Computed values

* B19 WIr [Pmma]: SevenNet-l3i5 (machine-learned potential) volume 15 Å³ per atom [observed: volume = 14.78 Å³/atom (diffraction)]
* Y2LuScO6 [R3], ordered, space group R3, 100% unlike pairs: SevenNet-l3i5 (machine-learned potential) volume 14 Å³ per atom
* NbTi3O8 [P2/m], +1% (010) biaxial strain: SevenNet-l3i5 (machine-learned potential) volume 11 Å³ per atom
* WTeO6 [Pmma]: PBEsol volume 14 Å³ per atom
* HfPtSe4 [P2/m], at 8 GPa: r²SCAN+D3(BJ) volume 20 Å³ per atom
* TaSi5C2Ge4 [Pm]: PET-MAD-S 1.6 (machine-learned potential) volume 16 Å³ per atom
* Hf3Zr3N4 [C2/m], +1.5% uniaxial strain along [001]: PET-OMAD-S (machine-learned potential) volume 14 Å³ per atom
* ordered Ba0.5Ca0.5TiO3 [Fm-3m], +1.5% (111) biaxial strain: PBEsol volume 12 Å³ per atom
* ordered SnS1.25Se0.75 [Cm]: PBE volume 26 Å³ per atom
* GaAs, +1.5% (110) biaxial strain: bond-order (force field) volume 23 Å³ per atom [observed: unstrained GaAs (F-43m): volume = 22.59 Å³/atom (diffraction)]
* AgAu4Pd [P-6m2], at p = 9 GPa: PBEsol volume 16 Å³ per atom
* MgZnO2 [P-6m2], -1.5% biaxial strain in the (10-10) plane: PBE+U volume 11 Å³ per atom